Simulation summary

With HSE, we obtain for ErLaLi2Si2 (P-3m1, No. 164) a calculated band-gap energy of 0.00 eV.
With TASK, we obtain for Au3S3TaTe (R3m, No. 160) a me* of 0.26 mₑ.
With r²SCAN, we obtain for Cr3AlN2 (P63/mmc) (on the lattice of Ti3AlN2) a net magnetic moment μ of 1.34 μB/atom.
With PET-MAD-S 1.6 (machine-learned potential), we obtain for Na2ZnSnS4 (I-42m) an incompressibility of 41 GPa.
With PBEsol+DMFT, we obtain for Ag2Al3Co (P4/mmm, No. 123) a largest paramagnetic-state d-shell local moment at long times of 0.353 μ_B, a largest instantaneous d-electron local moment of 1.343 μ_B and a mass enhancement m*/m of 1.504.
Calculations on CrO2 (R3m, No. 160) (lattice parameters set to MoO2 values) with rev-vdW-DF2 (remark: doubtful: the result may have an error that comes from the set-up or the analysis) yield a G_Hill of 40.72 GPa, a VRH-averaged elastic modulus E of 89.39 GPa, an elastic stiffness c11 of 235.0 GPa, an elastic stiffness c12 of 57.23 GPa, an elastic stiffness c13 of -12.35 GPa and an elastic stiffness c44 of 20.34 GPa.
Calculations on C5FeO5 (C2/c, No. 15) (ε_biax = +1% in the (001) plane) with GW (G₀W₀@r2SCAN) yield a calculated smallest direct gap of 6.414 eV.
With PBEsol+DMFT, we obtain for BaCr2O5 (Pmmn, No. 59) a largest paramagnetic-state d-shell local moment at long times of 1.915 μ_B and a largest instantaneous d-electron local moment of 2.285 μ_B.
Calculations on Co6BSnPb (P42/mmc) with GGA-PBEsol yield a DOS near EF (about ±0.4 eV) of 1.287 states/eV per atom, a degree of spin polarisation around EF of -28.22 %, a largest single-site spin moment (m_max) of 0.474 μ_B and a total energy with respect to the F-43m-ordered phase of -3.196 meV per atom.
With PET-MAD-S 1.6 (machine-learned potential), we obtain for Au6BiCd (Pmm2, No. 25) an atomic volume of 19.5 Å3/atom.
In the lab, unstrained Ag2O6PV (C2/m) shows a volume of 12.33 Å³/atom (diffraction). Calculations on Ag2O6PV (C2/m, No. 12) (ε_biax = +1% in the (100) plane) with HSE yield an atomic volume of 12.8 Å3/atom.
Calculations on Ba2LaO6Ru (R-3, No. 148) (+0.8% strain applied along the [1-100] axis) with TASK yield a net magnetic moment μ of 0.30 μB/atom.
Calculations on AcFeH6Li (P3m1, No. 156) with GGA-PBEsol (remark: doubtful) yield a directionally averaged hole effective mass (harmonic mean) of 6.065 mₑ.
Calculations on CuOZn3 (Pm-3m, No. 221) (lattice parameters set to Ni3CuO values) with GGA-PBEsol yield a DOS near EF (about ±0.2 eV) of 0.229 states/eV per atom, a G_Hill of 61.36 GPa, a VRH-averaged elastic modulus E of 173.0 GPa, an elastic stiffness c11 of 445.6 GPa, an elastic stiffness c12 of 256.4 GPa and an elastic stiffness c44 of 45.60 GPa.
With DFT-LDA, we obtain for Se7Si2Y2 (C2/m, No. 12) a calculated band-gap energy of 0.41 eV.
With SevenNet-l3i5 (machine-learned potential), we obtain for RhTi6W5 (Immm, No. 71) (remark: without LO-TO splitting) a highest-frequency Γ mode without LO–TO splitting of 238 cm-1.
Calculations on In2MgSe4 (P-42m, No. 111) with DFT-LDA (remark: doubtful: it includes the strain energy of another functional's geometry) yield a ΔHf of -0.69 eV atom⁻¹.
In the lab, PbS0.5Se0.5 (alloy, Fm-3m) shows a band gap of 0.33 eV (300 K). With AM05, we obtain for Pb2SSe (P4/mmm, No. 123) a calculated smallest direct gap of 0.183 eV.
With r²SCAN, we obtain for PTi2 (Pnma, No. 62) a ΔHf of -1.17 eV atom⁻¹.
Calculations on Ba3SnTe4 (Pmm2, No. 25) with r²SCAN yield a ΔHf of -1.62 eV atom⁻¹.
With PBEsol+SOC, we obtain for As2CrV (Pmc21, No. 26) a DOS near EF (about ±0.2 eV) of 0.812 states/eV per atom.
Calculations on FeRuSnZr (F-43m, No. 216) with GGA-PBEsol yield an atomic volume of 15.6 Å3/atom.
Calculations on CrHf3N6Zr2 (P2/m, No. 10) with GGA-PBEsol yield an atomic volume of 11.0 Å3/atom.
With HSE, we obtain for CdGeLi2S4 (I-42m, No. 121) a me* of 0.26 mₑ.
With PET-MAD-S 1.6 (machine-learned potential), we obtain for As2Bi2Nb3Ta (Cm, No. 8) a lowest optical phonon frequency at Γ (imaginary shown as negative) of 83.52 cm-1.
With r²SCAN, we obtain for B4CoCr4Ni (Pmmm, No. 47) (ε_biax = +1% in the (100) plane) a DOS near EF (about ±0.2 eV) of 0.649 states/eV per atom, a total energy per atom referenced to zero strain of 2.533 meV per atom and a mean in-plane stress σ∥ (positive = tensile) of 4.621 GPa.
With GGA-PBEsol, we obtain for FeHfNi6 (P4/mmm, No. 123) (+1% strain applied along the [001] axis) a DOS near EF (about ±0.2 eV) of 0.567 states/eV per atom, a degree of spin polarisation around EF of -36.69 %, a largest single-site spin moment (m_max) of 3.030 μ_B, a total energy per atom referenced to zero strain of 0.567 meV per atom and a uniaxial stress (+ tensile, − compressive) of 1.673 GPa.
Calculations on Fe6Ge6Mn (P6/mmm, No. 191) with r²SCAN yield a DOS near EF (about ±0.4 eV) of 0.449 states/eV per atom, a degree of spin polarisation around EF of -21.95 % and a largest single-site spin moment (m_max) of 3.943 μ_B.
Experimentally, unstrained CuAlSe2 (chalcopyrite, I-42d) has a = 5.61, c = 10.92 Å (298 K) and a density of 4.7 g/cm³. With HSE, we obtain for chalcopyrite CuAlSe2 (I-42d) (-0.5% uniaxial strain along [001]) a lattice constant a of 5.642 Å, a cell length c of 10.98 Å, a density of 4.723 g/cm3, a mean NN distance of 2.410 Å, a shortest bond length from Cu to its first coordination sphere of 2.445 Å and a maximum distance from Cu to its first-shell neighbors of 2.445 Å.
Calculations on FeHf2Si2 (Immm, No. 71) with TM yield a DOS near EF (about ±0.2 eV) of 0.614 states/eV per atom.
With HSE06+D3(BJ), we obtain for C14H14N4S6 (P-1, No. 2) a ΔHf of -0.02 eV atom⁻¹.
With HSE06+D3(BJ), we obtain for Br5Lu2 (P21/m, No. 11) (remark: doubtful: the average over energy may be far from the value at the Fermi level itself, and can even change the other way) a DOS near EF (about ±0.4 eV) of 0.343 states/eV per atom.